| Crystal | Symmetry | System | expt. | Functional | Result |
|---|---|---|---|---|---|
| Cs2HgSe2 | #12 | - | - | DFT-PBEsol | hole eff. mass (directional harmonic avg.) 0.773 m₀ |
| MgCdHg2Se4 | #121 | +3% biaxial strain in the (110) plane | - | DFT-HSE06 | calculated direct band gap 0.853 eV; E_strained − E_unstrained 12.40 meV per atom; average of the two in-plane principal stresses (tension taken as positive) 2.351 GPa |
| YPd2Sn2 | #139 | - | - | AM05 | density of states N(E) averaged over approximately EF ± 0.2 eV 0.532 states/eV per atom |
| RbO3I | #160 | - | optical gap 4.0 eV (at an unstated temperature) | DFT-PBEsol | calculated energy band gap 2.01 eV |